Calculated properties

| compound | space group | system | functional | remark | atomic volume [Å³/atom] | measured |
|---|---|---|---|---|---|---|
| VIr | I4_1/amd | - | r²SCAN | - | 13.7 | VIr (P4/mmm): volume = 13.79 Å³/atom (diffraction) |
| Rb2LiYBr6 elpasolite | Fm-3m | - | GGA-PBEsol | - | 31.8 | - |
| MnIn4 | Im-3m | - | r²SCAN | - | 24.3 | - |
| TiNi4Al5 | P4/mmm | - | rSCAN | - | 12.5 | - |
| AgGa3As2Se2 | P-4m2 | +2.4% isotropic strain within the (110) plane | PET-MAD-S 1.6+D3(BJ) (machine-learned potential) | - | 24.0 | - |
| KRbAl2S4 | Pm | - | HSE | - | 31.4 | - |
| Zn2Y2Cu2As3P | Cm | -1% isotropic strain within the (001) plane | GGA-PBEsol | - | 18.3 | - |
| Ta2Ru3Al | Cmmm | - | r²SCAN+SOC | - | 14.9 | - |
| Hf3TiC4 | I4/mmm | - | BEEF-vdW | - | 12.0 | - |
| 1T-HfS2 | P-3m1 | at 1 GPa | r²SCAN+D3(BJ) | - | 21.6 | - |
| Sr3Sb2O8 | R-3m | - | HSE | - | 16.0 | - |
| Cs2SiH6 | Fm-3m | - | OFR2 | - | 16.5 | - |
| Ba4Ge3O10 | I4/mmm | - | LC-ωPBE | - | 12.9 | - |
| MgSbS2Br | C2/m | - | PET-OMAD-S (machine-learned potential) | - | 22.7 | - |
| AsOF | Pna2_1 | - | rVV10 | doubtful: it relaxed to a cell whose proportions differ from the given one's by over 8% | 16.5 | - |
| Nb4Rh4Sn3Sb | P-43m | +1% biaxial strain in the (111) plane | r²SCAN+SOC | - | 19.8 | - |